{"compound": "Ga5OsRu2Co4", "space_group": "P4/mmm, tetragonal", "method": "r²SCAN", "volume [Å³/atom]": 12}
{"compound": "Ca23InPaW7O48", "space_group": "P-1", "method": "r²SCANh", "volume [Å³/atom]": 13}
{"compound": "B7C4N7", "space_group": "Cc, monoclinic", "method": "r²SCAN", "volume [Å³/atom]": 9}
{"compound": "BaCdO2", "space_group": "P3221", "method": "r²SCAN", "volume [Å³/atom]": 20, "experiment": "BaCdO2 (Pnma): volume = 16.86 Å³/atom (diffraction)"}
{"compound": "Mo2Nb7O9", "space_group": "P4/mmm, tetragonal", "method": "r²SCAN", "volume [Å³/atom]": 12}
{"compound": "Ca2As2O7", "space_group": "P21/c, monoclinic", "method": "r²SCAN", "volume [Å³/atom]": 14}
{"compound": "Nb5Ge3B", "space_group": "P63/mcm, hexagonal", "method": "r²SCAN", "volume [Å³/atom]": 15}
{"compound": "Gd7Cu16AuO32", "space_group": "P1", "method": "r²SCAN+U", "volume [Å³/atom]": 11}
{"compound": "LiGeSeS", "space_group": "C2/m, monoclinic", "method": "r²SCAN+D4", "volume [Å³/atom]": 24}
{"compound": "Eu3GaO", "space_group": "P4/mbm", "method": "r²SCAN", "volume [Å³/atom]": 24}
{"compound": "Mg2OSe", "space_group": "Pmmn, orthorhombic", "method": "r²SCAN", "volume [Å³/atom]": 15}
{"compound": "Ni24Ge7S6", "space_group": "P1", "method": "r²SCAN+rVV10", "volume [Å³/atom]": 13}
{"compound": "CaAl", "space_group": "Pnma", "method": "r²SCAN", "volume [Å³/atom]": 29}
{"compound": "ordered MgSn0.5Ge0.5N2", "space_group": "Pmn21, orthorhombic", "method": "r²SCAN+rVV10", "volume [Å³/atom]": 13}
{"compound": "Zr16CuCN14", "space_group": "P3m1, trigonal", "system": "no spin", "method": "r²SCAN", "volume [Å³/atom]": 12}
{"compound": "RhNiBa2P2", "space_group": "Cmc21, orthorhombic", "method": "r²SCAN", "volume [Å³/atom]": 24}
{"compound": "PdCd7Hg8O16", "space_group": "P-1, triclinic", "system": "no spin", "method": "HSE06", "volume [Å³/atom]": 17}
{"compound": "LiAlSiC2", "space_group": "P21/c", "method": "r²SCAN", "volume [Å³/atom]": 11}
{"compound": "Ni22Ge7Se4", "space_group": "Amm2, orthorhombic", "method": "r²SCAN+rVV10", "volume [Å³/atom]": 13}
{"compound": "BaSrTe2", "space_group": "P4/mmm", "method": "r²SCAN+rVV10", "volume [Å³/atom]": 40}
{"compound": "Ta3AuBi12O28", "space_group": "P1, triclinic", "method": "HSE06", "volume [Å³/atom]": 15}
{"compound": "B3 BeS", "method": "r²SCAN", "volume [Å³/atom]": 14}
{"compound": "RbNa2InP2O8", "space_group": "P-3, trigonal", "method": "r²SCAN+rVV10", "volume [Å³/atom]": 13}
{"compound": "ReSbSiO8", "space_group": "C2221", "method": "r²SCAN+rVV10", "volume [Å³/atom]": 16}
{"compound": "ZnFr2O2", "space_group": "I4/mmm, tetragonal", "method": "r²SCAN+rVV10", "volume [Å³/atom]": 28}
{"compound": "Al2NbMg", "space_group": "P4/mmm, tetragonal", "method": "PBEsol", "volume [Å³/atom]": 17}
{"compound": "GaZr2Sb3", "space_group": "P-4m2, tetragonal", "method": "r²SCAN", "volume [Å³/atom]": 23}
{"compound": "Ag2CsI3", "space_group": "Cmcm, orthorhombic", "method": "r²SCAN+rVV10", "volume [Å³/atom]": 39, "experiment": "Ag2CsI3 (Pnma): volume = 39.52 Å³/atom (diffraction)"}
{"compound": "Co2Mg7O9", "space_group": "Cmmm, orthorhombic", "method": "r²SCAN+U", "volume [Å³/atom]": 9}
{"compound": "Nb2NaO4", "space_group": "Pnnm, orthorhombic", "method": "r²SCAN", "volume [Å³/atom]": 13}
{"compound": "Al4RhRu3Sc2", "space_group": "Amm2, orthorhombic", "method": "r²SCAN", "volume [Å³/atom]": 15}
{"compound": "PrLa3Si4O5N6", "space_group": "P213, cubic", "method": "r²SCAN", "volume [Å³/atom]": 14}